DFT results

Q: What does HSE06@PBE give for InGaSSe (P3m1)?
A: The computed band-gap energy is 1.43 eV.

Task: estimate the WC result for the Ti-Mo-Co-Al compound TiMoCoAl (Pmmm) ((010) biaxial strain, ε = -3%).
Answer: computed band-gap energy 0.00 eV

Task: estimate the PBEsol result for TiS (P63/mmc).
Answer: computed band-gap energy 0.00 eV

Q: What does PBE give for ScInGa2O6 (P-3m1)?
A: The computed band-gap energy is 2.20 eV.

Experimentally, InGaP2 (alloy, F-43m) has a band gap of 1.9 eV (295 K).
Q: What does HSE06 give for CuAu-ordered InGaP2 (P-4m2)?
A: The computed band-gap energy is 2.01 eV.

In the lab, Cd0.5Zn0.5S0.5Se0.5 (wurtzite, P63mc) shows a band gap of 2.43 eV (film, 300 K, optical transmission).
Task: estimate the WC result for CdZnSSe (Pmm2).
Answer: computed band-gap energy 0.73 eV

Q: What does HSE06 give for Hf$_2$TiS$_3$Se$_3$ (Cm)?
A: The computed band-gap energy is 0.92 eV.

Q: What does HSE06@PBE give for AgAu$_3$O$_2$ (silver gold oxide) (R$\bar{3}$m) ((0001) biaxial strain, ε = -0.75%)?
A: The computed band-gap energy is 1.63 eV.